Within GW (G0W0@r2SCAN), monoclinic lanthanum niobate is found to have a calculated widest DOS gap near the Fermi level EF of 5.518 eV and a calculated highest occupied to lowest unoccupied eigenvalue gap of 5.518 eV. In the lab, it shows a band gap of 4.35 eV (monoclinic fergusonite, powder, UV-vis diffuse reflectance).
A Sr-on-Ca substitution in scheelite-type calcium molybdate (with 10% strontium) was studied in DD-PBE0, where its calculated widest DOS gap near the Fermi level EF equals 6.096 eV and its calculated highest occupied to lowest unoccupied eigenvalue gap equals 6.096 eV. When undoped CaMoO4 (tetragonal scheelite, I41/a) is measured, the band gap is 4.5 eV (single crystal, optical absorption).
A-site-ordered spinel CuGaCr4S8 was studied in HSE06 hybrid DFT (remark: not the ground state), where its calculated widest DOS gap near the Fermi level EF equals 0.927 eV, its calculated highest occupied to lowest unoccupied eigenvalue gap equals 0.927 eV and its largest single-site spin moment (m_max) equals 3.050 μB. In experiments on CuGaCr4S8 (F-43m), the ordered moment is 2.47 μB (for Cr, 2 K, powder neutron diffraction).
Within r2SCAN+D3(BJ), a neutral O-site vacancy (site 2 of 3) in trivanadium heptoxide (V3O7) (Pmmn) (cell size N_atoms = 40) (remark: doubtful) is found to have a calculated widest DOS gap near the Fermi level EF of 1.477 eV.
Bi2OS2 (Cmme) was studied in r2SCAN+D4, where its calculated widest DOS gap near the Fermi level EF equals 1.125 eV and its calculated highest occupied to lowest unoccupied eigenvalue gap equals 1.125 eV. In experiments on Bi2OS2 (tetragonal layered, CeOBiS2 type, P4/nmm), the band gap is 0.99 eV (powder, diffuse reflectance).
Within HSE06 hybrid DFT, a La-on-Sr substitution in SrNbNO2 (P4mm) (on 1 of 8 sublattice sites) is found to have a calculated widest DOS gap near the Fermi level EF of 2.682 eV and a calculated highest occupied to lowest unoccupied eigenvalue gap of 0.000 eV. Experiment gives undoped SrNbNO2 (phase not stated) a band gap of 1.8 eV.
Within DFT (PBEsol), a Cl-on-Se substitution (4-fold site) in BaScCuSe3 (Cmcm) (on 1 of 18 sublattice sites) is found to have a calculated widest DOS gap near the Fermi level EF of 0.681 eV and a calculated highest occupied to lowest unoccupied eigenvalue gap of 0.000 eV.
An As-on-N substitution (site 2 of 3) in Y2C3N6 (C2/m) (with 8.33% arsenic) was studied in HSE06 hybrid DFT, where its calculated widest DOS gap near the Fermi level EF equals 3.050 eV and its calculated highest occupied to lowest unoccupied eigenvalue gap equals 3.050 eV.
A Bi-on-Zn substitution (site 4 of 4) in ordered Mg0.5Zn0.5S0.875Se0.125 (P3m1) (on 1 of 12 sublattice sites) was studied in HSE06 hybrid DFT, where its calculated widest DOS gap near the Fermi level EF equals 1.506 eV, its calculated highest occupied to lowest unoccupied eigenvalue gap equals 1.256 eV, its total magnetic moment per cell equals 1 μB and its largest single-site spin moment (m_max) equals 0.329 μB.
ordered Mg0.5Zn0.5S (P3m1) was studied in DD-RSH-CAM, where its calculated widest DOS gap near the Fermi level EF equals 4.389 eV and its calculated highest occupied to lowest unoccupied eigenvalue gap equals 4.389 eV.
A neutral Se-on-S antisite (site 2 of 7) in HfSn3S7Se (Cm) (cell size N_atoms = 24) was studied in r2SCAN+D3(BJ), where its calculated widest DOS gap near the Fermi level EF equals 0.464 eV and its calculated highest occupied to lowest unoccupied eigenvalue gap equals 0.464 eV.
RbK2Bi (P-6m2) was studied in HSE06 hybrid DFT, where its calculated widest DOS gap near the Fermi level EF equals 0.384 eV and its calculated highest occupied to lowest unoccupied eigenvalue gap equals 0.384 eV.
A neutral F-site vacancy (next to 2 Ca, 8 F, 1 La and 1 Na) in NaCaLaF6 (P3) (cell size N_atoms = 27) was studied in HSE06 hybrid DFT, where its calculated widest DOS gap near the Fermi level EF equals 6.718 eV, its calculated highest occupied to lowest unoccupied eigenvalue gap equals 1.476 eV, its total magnetic moment per cell equals 1 μB and its largest single-site spin moment (m_max) equals 0.083 μB.
Within HSE06 hybrid DFT, a neutral In-on-Ga antisite (site 2 of 2) in In2Ga3AlAs6 (Pmm2) (48-atom cell) is found to have a calculated widest DOS gap near the Fermi level EF of 0.988 eV and a calculated highest occupied to lowest unoccupied eigenvalue gap of 0.988 eV.
Within r2SCAN meta-GGA, Cd substituting for Zn in ZnCN2 (I-42d) (1 in 12) is found to have a calculated widest DOS gap near the Fermi level EF of 3.662 eV and a calculated highest occupied to lowest unoccupied eigenvalue gap of 3.662 eV. Measurements on undoped ZnCN2 (I-42d) find a band gap of 4.32 eV (indirect gap).
A Se-on-Br substitution in Rb2PtBr2I4 (I4/mmm) (on 1 of 8 sublattice sites) was studied in MN15 (remark: doubtful: the cell's symmetry or starting geometry may have kept it from a lower structure), where its calculated widest DOS gap near the Fermi level EF equals 2.409 eV and its calculated highest occupied to lowest unoccupied eigenvalue gap equals 2.409 eV.
Within DD-r2SCANH, wolframite-type scandium tantalate is found to have a calculated widest DOS gap near the Fermi level EF of 6.626 eV and a calculated highest occupied to lowest unoccupied eigenvalue gap of 6.626 eV.
A neutral Al-site vacancy in Al2TeSe4 (I4/m) (cell size N_atoms = 28) was studied in optB88-vdW (remark: doubtful), where its calculated widest DOS gap near the Fermi level EF equals 1.039 eV.
Within SCAN0, a neutral S-site vacancy (site 1 of 2) in Zn7S3Te4 (Imm2) (cell size N_atoms = 28) is found to have a calculated widest DOS gap near the Fermi level EF of 2.312 eV and a calculated highest occupied to lowest unoccupied eigenvalue gap of 2.312 eV.
Within r2SCAN meta-GGA, a Rh-on-Sn substitution in Ruddlesden-Popper barium orthostannate (on 1 of 5 sublattice sites) is found to have a calculated widest DOS gap near the Fermi level EF of 1.760 eV and a calculated highest occupied to lowest unoccupied eigenvalue gap of 0.000 eV.
An Ag-on-Cd substitution (site 2 of 3) in ordered Cd0.5Zn0.5Te (C2) (on 1 of 9 sublattice sites) was studied in r2SCAN meta-GGA, where its calculated widest DOS gap near the Fermi level EF equals 1.267 eV and its calculated highest occupied to lowest unoccupied eigenvalue gap equals 0.000 eV.
A Si-on-B substitution in Li2BF5 (Fddd) (on 1 of 4 sublattice sites) was studied in HSE06 hybrid DFT, where its calculated widest DOS gap near the Fermi level EF equals 3.572 eV, its calculated highest occupied to lowest unoccupied eigenvalue gap equals 3.443 eV, its total magnetic moment per cell equals 1 μB and its largest single-site spin moment (m_max) equals 0.299 μB.
A neutral Ga-on-Sb antisite in gallium antimonide (GaSb) (R-3m) (cell size N_atoms = 28) was studied in HSE06 hybrid DFT, where its calculated widest DOS gap near the Fermi level EF equals 0.349 eV and its calculated highest occupied to lowest unoccupied eigenvalue gap equals 0.000 eV. Measurements on undoped GaSb (zincblende, F-43m) find a band gap of 0.81 eV (4 K).
Within HSE06 hybrid DFT, Ru substituting for Y in rock-salt YN (Fm-3m) (12.5% Ru) (remark: doubtful: the run may have ended in a false, metastable or unconverged electronic or spin state) is found to have a calculated widest DOS gap near the Fermi level EF of 1.546 eV and a calculated highest occupied to lowest unoccupied eigenvalue gap of 0.000 eV. As measured, undoped YN (Fm-3m) has a band gap of 1.5 eV.